Computed values

[r2SCAN] Zr₂SiGe in Pmn2₁ (remark: doubtful: it includes the strain energy of another functional's geometry): ΔH_f = -0.92 eV atom⁻¹
[PBE] CuPt-ordered In₂PAs, (11-20)-oriented surface, film 8.5 angstroms in thickness: CBM depth below vacuum = 4.03 eV
[WC] Pd₃K₂Te₄ in Fddd (remark: doubtful: it includes the strain energy of another functional's geometry): ΔH_f = -0.56 eV atom⁻¹
[PBE+D3] BiSb5Te6 in P3m1, Pb substituting for Sb (site 3 of 5), 1 in 15 (remark: doubtful: it includes the strain energy of another functional's geometry): substitution energy E_sub = -0.34 eV
[PET-OMat-S (machine-learned potential)] CV2 in P-3m1: volume per atom = 10.9 A^3/atom [experimental value: CV2 (Pbcn): volume 10.99 Å³/atom (diffraction)]
[PBEsol] Zn₄Te₃Se in P-43m (remark: doubtful): static relative permittivity = 11.5
[WC] AlScY₂O₆ in P-6m2: conduction-band effective mass = 0.88 m_0
[r2SCAN] BaSrSbVO₆ in Pm: density of states within about 0.4 eV of the Fermi energy = 0.107 states/eV per atom, spin polarization around the Fermi energy = 60.67 %, largest local spin magnetic moment μ_spin = 0.461 μ_B